DFT results

At the RPBE level, TiNbN2 (space group P4/mmm) (remark: doubtful) shows an average Fermi velocity of 7.236 10⁵ m/s.
According to LDA, LaHg2 (space group P6/mmm) (remark: doubtful) has an average Fermi velocity of 5.548 10⁵ m/s.
According to PBE, Se (space group C2/m) (under 1 GPa) has an average Fermi velocity of 5.717 10⁵ m/s.
At the PBEsol level, V2MoRu (space group Fm-3m) (remark: doubtful) shows an average Fermi velocity of 3.110 10⁵ m/s.
At the PBEsol level, Ti2Ag (space group I4/mmm) shows an average Fermi velocity of 3.148 10⁵ m/s.
According to PBE, MnTe (space group P6_3/mmc) (ε_biax = +3.6% in the (0001) plane) has an average Fermi velocity of 2.942 10⁵ m/s and a largest atomic spin magnetic moment of 3.814 Bohr magnetons. Measurements on MnTe (P63/mmc) find an ordered moment of 4.62 μB (for Mn, at 2 K, by neutron diffraction, on a single crystal).
According to rSCAN, CaSn (space group Cmcm) (remark: doubtful) has an average Fermi velocity of 4.117 10⁵ m/s.
At the PBE level, Mg2TlAl (space group F-43m) (remark: doubtful) shows an average Fermi velocity of 9.355 10⁵ m/s.
At the vdW-DF-cx level, ZrWSi2 (space group Pmmm) shows an average Fermi velocity of 5.464 10⁵ m/s.
At the optB88-vdW level, ordered YTe0.5Se0.5 (space group R-3m) (remark: doubtful) shows an average Fermi velocity of 4.380 10⁵ m/s.
According to PBE, NbCu (space group P6_3/mmc) has an average Fermi velocity of 2.631 10⁵ m/s, an arithmetic mean of the Voigt and Reuss shear moduli of 27.54 GPa, an isotropic Young's modulus in the Voigt–Reuss–Hill (VRH) scheme of 77.84 GPa, a c11 of 171.8 GPa, a c12 of 155.0 GPa and a c13 of 119.5 GPa.
According to PBE, NiCu (space group Pm-3m) has an average Fermi velocity of 2.045 10⁵ m/s and a largest atomic spin magnetic moment of 0.202 Bohr magnetons.
At the PBEsol level, Mg3Bi (space group Pm-3m) (remark: doubtful) shows an average Fermi velocity of 9.963 10⁵ m/s, an arithmetic mean of the Voigt and Reuss shear moduli of 10.68 GPa, an isotropic Young's modulus in the Voigt–Reuss–Hill (VRH) scheme of 29.59 GPa, a c44 of 12.31 GPa, a Poisson's ratio (Hill) of 0.385 and a longitudinal sound velocity vl (polycrystalline) of 3.412 km s⁻¹.
According to LAK, Mg2CdPb (space group F-43m) (lattice fixed to that of Li2CdPb) (remark: doubtful) has an average Fermi velocity of 9.439 10⁵ m/s.
At the SCAN level, HfTiN2 (space group P-6m2) (remark: doubtful) shows an average Fermi velocity of 4.407 10⁵ m/s.
At the r²SCAN level, AuInSe2 (space group P3m1) (remark: doubtful) shows an average Fermi velocity of 3.901 10⁵ m/s.
At the PBEsol level, PtNiS2 (space group Pmmm) (remark: doubtful) shows an average Fermi velocity of 2.596 10⁵ m/s.
According to PBE, Ag has an average Fermi velocity of 14.19 10⁵ m/s.
At the PW91 level, Heusler FeCo2Ge (space group Fm-3m) shows an average Fermi velocity of 2.874 10⁵ m/s and a largest atomic spin magnetic moment of 2.872 Bohr magnetons.
According to r²SCAN, YbGeP2 (space group P3m1) (at 2 GPa) has an average Fermi velocity of 3.032 10⁵ m/s.
According to WC, Heusler Co2MnSi (space group Fm-3m) has an average Fermi velocity of 5.354 10⁵ m/s and a largest atomic spin magnetic moment of 2.851 Bohr magnetons. Experiment gives Co2MnSi (Fm-3m) an ordered moment of 3.6 μB (L21, for Mn).
At the PBE level, rock salt CdTe (ε_biax = +1% in the (001) plane) shows an average Fermi velocity of 4.842 10⁵ m/s, an elastic strain energy of 1.582 meV/atom and an average in-plane stress (tensile positive) of 0.857 GPa.
According to WC, AgSbTeSe (space group R3m) has an average Fermi velocity of 5.147 10⁵ m/s.
According to LDA, rock salt AgF (space group Fm-3m) (under biaxial strain of +1% in the (110) plane, other dimensions fixed) has an average Fermi velocity of 2.211 10⁵ m/s, an elastic strain energy of 1.501 meV/atom and an average in-plane stress (tensile positive) of 1.761 GPa.